Simulation summary

HgTe in F-43m, cubic, silicon substitutional on tellurium (SiTe), 1-in-27 replacement
functional: DFT (r2SCAN)
substitution energy: 1.9 eV

Cs2VCl4Br2 in I4/mmm
functional: DFT-PBEsol
density of states within about 0.2 eV of the Fermi level: 0.804 states/eV per atom
spin polarisation near the Fermi level: 100 %
shear modulus (Hill average): 5.78 GPa
Young's modulus (Hill average): 14.86 GPa
elastic constant C11: 22.72 GPa
elastic constant C12: 6.00 GPa

In<sub>5</sub>Ag(1 1 0) in P4/mmm, tetragonal, film 9.2 angstroms in thickness
functional: r2SCAN+rVV10
surface energy: 0.6 J/m2

Pd3CuGa2 in P4/mmm, (110) surface, 8.9 Å film
functional: TM
work function: 4.8 eV

InAg<sub>2</sub>(0 1 0) in Pnma, orthorhombic, film 8.4 angstroms in thickness
functional: hybrid DFT (HSE06)
work function: 4.1 eV

Sc<sub>2</sub>SeS(11-20) in R3m, rhombohedral, film 10.9 angstroms in thickness
functional: mTASK
density of states within about 0.2 eV of the Fermi level: 0.390 states/eV per atom

AgFe<sub>2</sub>S<sub>3</sub>, slab cut parallel to the (001) plane, thickness of about 11 Å, with substitution of the outermost S by Se
functional: DFT-PBEsol
remark: doubtful
density of states within about 0.2 eV of the Fermi level: 0.704 states/eV per atom
spin polarisation near the Fermi level: -0.35 %
largest spin moment on one atom: 2.276 μB

Al<sub>3</sub>NiCoRh in P3m1, trigonal
functional: MS-B86bl
density of states within about 0.4 eV of the Fermi level: 0.323 states/eV per atom
spin polarisation near the Fermi level: 29.33 %
largest spin moment on one atom: 1.009 μB

Si<sub>3</sub>CN<sub>4</sub> in Pm, monoclinic
functional: hybrid DFT (HSE06)
mean distance from C to its 4 nearest neighbours: 1.648 Å
mean distance from Si to its 4 nearest neighbours: 1.836 Å

RbBr<sub>2</sub>Cl(0 1 0) in Cm, monoclinic, film 5.1 angstroms in thickness
functional: hybrid DFT (HSE06)
ionization potential: 7.5 eV

Au4Ag3 in Immm
functional: r2SCAN+SOC
remark: doubtful: it includes the strain energy of another functional's geometry
formation energy: -0.1 eV/atom

Sb<sub>2</sub>Se<sub>2</sub>Te in R3m, rhombohedral, chlorine substitutional on selenium (ClSe) (6-fold site), 1-in-14 replacement
functional: r2SCAN+D3(BJ)
substitution energy: -0.2 eV

LiSbO<sub>2</sub> in P4/nmm, tetragonal
functional: DFT-PBEsol
volume: 13 Å³/atom

MgZnSiO4 in Cm, B substituting for Si (site 1 of 2), 1 in 4
functional: DFT (r2SCAN)
lattice constant a: 10.05 Å
lattice constant b: 5.985 Å
lattice constant c: 7.113 Å
mean distance from the doped site to its 4 nearest neighbours: 1.637 Å
change in volume per atom: -1.299 %

SnInAu<sub>2</sub>, slab cut parallel to the (100) plane, approximately 8 Å in thickness, {11-20}-oriented in the parent hexagonal frame, bismuth in place of the outermost indium
functional: BEEF-vdW
work function: 4.5 eV

InHg<sub>2</sub>AgSe<sub>3</sub>S in Cm, monoclinic
functional: SCAN0
remark: doubtful: it includes the strain energy of another functional's geometry
energy of mixing from AgHg2InS4 and AgHg2InSe4 in the I-42m structure: 1.614 meV/atom

Heusler SnNi<sub>2</sub>U(1 1 0), film 4.5 angstroms in thickness
functional: DFT (LDA)
density of states within about 0.2 eV of the Fermi level: 2.071 states/eV per atom
spin polarisation near the Fermi level: 57.41 %
largest spin moment on one atom: 1.525 μB

RuRhCoAl in P3m1
functional: DFT-PBEsol
lowest optical phonon at the zone centre (negative if imaginary): 93.56 cm⁻¹

Al<sub>3</sub>NiHf<sub>2</sub> in R-3m, rhombohedral, zirconium substitutional on hafnium (ZrHf), 1-in-8 replacement
functional: PBEsol+DMFT
largest lasting moment of a d shell in the paramagnet: 0.082 μB
largest instantaneous moment of a d shell: 1.023 μB

Ga<sub>2</sub>Al<sub>2</sub>Mn<sub>3</sub>YO<sub>12</sub> in C2/m, monoclinic
functional: PBEsol+SOC
remark: not the ground state
largest spin moment on one atom: 3.641 μB
largest orbital moment on one atom, in size: 0.022 μB

Ni<sub>4</sub>Br<sub>5</sub>Cl<sub>3</sub> in P1, triclinic
functional: hybrid DFT (HSE06)
remark: doubtful: it includes the strain energy of another functional's geometry
energy of mixing from NiCl2 and NiBr2 in the P21/c structure: 1.435 meV/atom

Hf2TiSe4Te2 in Cm
functional: MS-B86bl
density of states within about 0.2 eV of the Fermi level: 0.216 states/eV per atom

AlMn<sub>5</sub>Nb<sub>4</sub> in P4/mmm, tetragonal, neutral niobium vacancy (VNb) (14-fold site), 40-atom supercell, elemental reference states
functional: DFT-PBEsol
formation energy: 3.9 eV

ZnNiBaAs<sub>2</sub>(1 0 0) in I-4m2, tetragonal, film 4.1 angstroms in thickness
functional: vdW-DF
remark: doubtful: it includes the strain energy of another functional's geometry
surface energy: 0.7 J/m2

CuNiPd<sub>6</sub> in P4/mmm, tetragonal, neutral nickel-on-palladium antisite (NiPd) (next to 2 Cu, 2 Ni and 8 Pd), cell size N<sub>atoms</sub> = 32
functional: DFT-PBEsol
density of states within about 0.4 eV of the Fermi level: 1.387 states/eV per atom
spin polarisation near the Fermi level: -28.19 %
largest spin moment on one atom: 0.832 μB

W<sub>4</sub>Nb(1 1 0) in C2/m, monoclinic, film 4.2 angstroms in thickness
functional: DFT-PBEsol
surface energy: 3.6 J/m2

K2NiF4-type Ca<sub>2</sub>SiO<sub>4</sub>, silver substitutional on calcium (AgCa), 1-in-10 replacement
functional: DD-RSH-CAM
theoretical widest gap near the Fermi level: 4.836 eV
net spin moment of the cell: 1 μB
largest spin moment on one atom: 0.469 μB

Ga<sub>4</sub>NiPd<sub>3</sub> in R3, rhombohedral, gold substitutional on nickel (AuNi), 1-in-4 replacement
functional: DFT (r2SCAN)
substitution energy: 0.0 eV

FeB-type HfSi
functional: DFT (r2SCAN)
volume: 17 Å³/atom
experiment: volume = 16.97 Å³/atom (diffraction)

PtNiS<sub>2</sub> in I4<sub>1</sub>22, tetragonal
functional: DFT (LDA)
density of states within about 0.4 eV of the Fermi level: 0.483 states/eV per atom

La4Zr3O12 in R-3, Cl substituting for O (4-fold site), 1 in 24
functional: DD-r2SCANH
remark: doubtful: the moment doesn't fit the electron count, so bands are partly filled on this k-mesh
theoretical widest gap near the Fermi level: 5.148 eV
theoretical gap between filled and empty levels: 0.000 eV
net spin moment of the cell: 0.778 μB
largest spin moment on one atom: 0.167 μB

Gd<sub>4</sub>Ba<sub>3</sub>O<sub>9</sub> in R3, rhombohedral
functional: DFT-PBEsol
lattice constant a: 6.111 Å
lattice constant c: 25.65 Å